Computed values

PET-OMat-S (machine-learned potential) run on trigonal TiCuS2 (P-3m1) finished: formation energy per atom = -0.9 eV/atom
DFT (r2SCAN) run on tetragonal Pt2ThSi2 (I4/mmm), -3.6% (100) biaxial strain, out-of-plane dimension fixed finished: calculated energy gap = 0.0 eV
DFT (PBE) run on SrCaHfIrO6 (I-4) finished: net magnetization = 0.1 μB/atom
DFT (PBEsol) run on trigonal ZrSiC2 (P3m1), P3m1 ordered phase, 25% dissimilar pairs finished: ΔE relative to the P63mc configuration = -71.89 meV atom⁻¹
PET-OMAD-S (machine-learned potential) run on monoclinic TiZrHf2Si4 (Pm) finished: incompressibility = 143 GPa
DFT (r2SCAN) run on orthorhombic GaAl2PAs2 (Immm), at 2 GPa finished: mean atomic volume = 17 Å3/atom
PET-OMat-S (machine-learned potential) run on rhombohedral ordered Cd0.5Zn0.5Te (R3m), at 2 GPa finished: mean atomic volume = 31 Å3/atom
DFT (PBEsol) run on tetragonal La2Sb (I4/mmm) finished: calculated density = 7.048 g/cm^3, mean NN distance = 3.277 angstrom, lattice parameter along the a axis = 4.572 angstrom, c-axis length = 18.01 angstrom, average first-shell bond length around the La site = 3.555 angstrom [measured: density 6.87 g/cm³ (298 K, X-ray density), a = 4.629, c = 18.098 Å (diffraction)]
PET-OMat-S+D3(BJ) (machine-learned potential) run on rhombohedral AlP (aluminium phosphide) (R-3m) finished: Hill-averaged shear modulus GH = 42.14 GPa, VRH Young's modulus = 107.2 GPa, elastic stiffness constant C11 = 139.7 GPa, elastic stiffness constant C12 = 52.52 GPa, elastic stiffness constant C13 = 38.01 GPa, elastic stiffness constant C33 = 168.0 GPa
DFT (PBEsol) run on Ruddlesden-Popper ZrSr2O4 (I4/mmm), ε_biax = -4.5% in the (001) plane (remark: doubtful) finished: CBM effective mass = 0.47 m_0
optB88-vdW run on rhombohedral NiRu (R-3m), +3% (0001) biaxial strain, out-of-plane dimension fixed finished: D(E) averaged from about 0.2 eV below to about 0.2 eV above EF = 1.562 states/eV per atom, average Fermi velocity = 3.346 10⁵ m/s, strain-induced change in total energy = 40.52 meV atom⁻¹, average in-plane normal stress (+ tensile, − compressive) = 16.01 GPa
PBE0@PBE run on MgCdZn2Te4 (Cm), +1.5% biaxial strain in the (001) plane finished: calculated direct band gap = 2.478 eV
DFT (PBE) run on Mn3AgN (P-4m2) (remark: doubtful) finished: formation energy per atom = -0.1 eV/atom
PBE+D3(BJ) run on trigonal Mo2W2S3Se5 (P3m1), -3% (0001) biaxial strain, out-of-plane dimension fixed finished: harmonic mean of the directional hole effective masses = 1.281 m_0, strain-induced change in total energy = 29.09 meV atom⁻¹, average in-plane normal stress (+ tensile, − compressive) = -8.657 GPa
DFT (PBEsol) run on La2CoAlO6 (P4/mmm), at 4 GPa (remark: doubtful) finished: D(E) averaged from about 0.2 eV below to about 0.2 eV above EF = 0.259 states/eV per atom
PBE+D3(BJ) run on orthorhombic B4N3P (Imm2) finished: lattice parameter along the a axis = 2.671 angstrom, length of lattice vector b = 13.36 angstrom, c-axis length = 4.725 angstrom, calculated density = 2.289 g/cm^3, mean NN distance = 1.513 angstrom